Calculated properties

CsCl-type FeAl / GGA-PBE / density of states within about 0.2 eV of the Fermi level: 1.109 states/eV per atom / mean Fermi velocity: 3.084 10⁵ m/s / spin polarisation near the Fermi level: -75.88 % / largest spin moment on one atom: 0.734 μB / Drude plasma energy (mean over directions): 5.732 eV / resistivity times mean free path, ρλ (mean over directions): 6.110 10⁻¹⁶ Ω m² [measured: ordered moment = 0 μB (for Fe)]
Ta3V3GaGe (R3, rhombohedral), at a pressure of 20 GPa / GGA-PBEsol / density of states within about 0.2 eV of the Fermi level: 1.425 states/eV per atom
CoNiGe2 (Pmc21), -0.75% biaxial strain in the (100) plane / GGA-PBE / density of states within about 0.2 eV of the Fermi level: 0.354 states/eV per atom / energy relative to the unstrained cell: 0.488 meV/atom / mean in-plane stress, positive in tension: -0.944 GPa
bcc In / rSCAN / density of states within about 0.2 eV of the Fermi level: 0.442 states/eV per atom / mean Fermi velocity: 15.96 10⁵ m/s
B3AlP2Sb2 (Amm2, orthorhombic), shear strain of +1.8% between the [100] and [010] directions / GGA-PBE / density of states within about 0.2 eV of the Fermi level: 0.167 states/eV per atom / energy relative to the unstrained cell: 0.726 meV/atom / shear stress: 0.761 GPa
BiNiO3 (P4mm, tetragonal) / GGA-PBEsol / density of states within about 0.2 eV of the Fermi level: 0.347 states/eV per atom
Ti3TaSi2Ge2 (Pmmm, orthorhombic) / TPSS / density of states within about 0.2 eV of the Fermi level: 0.596 states/eV per atom
NbMoSe4, free-standing 2D crystal / LDA / density of states within about 0.2 eV of the Fermi level: 0.649 states/eV per atom
ScNbCo2Sn2 (R3m, rhombohedral) / GGA-PBEsol / density of states within about 0.2 eV of the Fermi level: 1.152 states/eV per atom
WMoN2 (P63/mmc, hexagonal) / r²SCAN / density of states within about 0.2 eV of the Fermi level: 0.328 states/eV per atom
TiAl (P-6m2, hexagonal) / LAK / density of states within about 0.2 eV of the Fermi level: 1.121 states/eV per atom / mean Fermi velocity: 3.248 10⁵ m/s
BiSbS3 (Immm, orthorhombic), at a pressure of 6 GPa / r²SCAN / density of states within about 0.2 eV of the Fermi level: 0.270 states/eV per atom
TaSi2C3 (P3m1, trigonal) / LDA / density of states within about 0.2 eV of the Fermi level: 0.343 states/eV per atom
Fe4CoPt2Ni (Cm, monoclinic) / optB88-vdW / density of states within about 0.2 eV of the Fermi level: 0.882 states/eV per atom / spin polarisation near the Fermi level: -34.48 % / largest spin moment on one atom: 2.708 μB
PtPdSi2 (Pmn21, orthorhombic), +2.4% axial strain along [100] at fixed cross-section / GGA-PBE / density of states within about 0.2 eV of the Fermi level: 0.249 states/eV per atom / energy relative to the unstrained cell: 5.642 meV/atom / uniaxial stress, positive in tension: 4.804 GPa
Pb3CGe2 (P3m1) / LDA / density of states within about 0.2 eV of the Fermi level: 0.230 states/eV per atom
bcc Na / GGA-PBE / density of states within about 0.2 eV of the Fermi level: 0.462 states/eV per atom / mean Fermi velocity: 10.68 10⁵ m/s / shear modulus (Hill average): 2.70 GPa / Young's modulus (Hill average): 7.25 GPa / elastic constant C11: 8.66 GPa / elastic constant C12: 7.28 GPa [measured: shear modulus = 2.53 GPa (bcc, 298 K), Young's modulus = 6.8 GPa (bcc, 298 K), C11 = 7.3 GPa (300 K), C12 = 6.2 GPa (bcc, 298 K)]
LuIn3 (Pm-3m, cubic) / GGA-PBE / density of states within about 0.2 eV of the Fermi level: 0.430 states/eV per atom
VNbS4 (P-6m2, hexagonal) / optB86b-vdW / density of states within about 0.2 eV of the Fermi level: 0.660 states/eV per atom / largest spin moment on one atom: 0.899 μB
La2TiVS6 (Fm-3m, cubic) / GGA-PBEsol / density of states within about 0.2 eV of the Fermi level: 0.456 states/eV per atom / spin polarisation near the Fermi level: 22.20 % / largest spin moment on one atom: 1.201 μB
In4P3Cl3 (P-1, triclinic) / PBE+D3(BJ) / density of states within about 0.2 eV of the Fermi level: 0.355 states/eV per atom
V2SeTe3 (P3m1, trigonal) / LDA / density of states within about 0.2 eV of the Fermi level: 0.522 states/eV per atom / spin polarisation near the Fermi level: -27.99 % / largest spin moment on one atom: 0.900 μB
fluorite-type NiSi2 / GGA-PBE / density of states within about 0.2 eV of the Fermi level: 0.304 states/eV per atom / mean Fermi velocity: 6.867 10⁵ m/s / Drude plasma energy (mean over directions): 5.706 eV / resistivity times mean free path, ρλ (mean over directions): 12.36 10⁻¹⁶ Ω m² [measured: plasma energy = 4.6 eV]
PbGe (I-4m2, tetragonal) / GGA-PBEsol / density of states within about 0.2 eV of the Fermi level: 0.506 states/eV per atom / mean Fermi velocity: 11.85 10⁵ m/s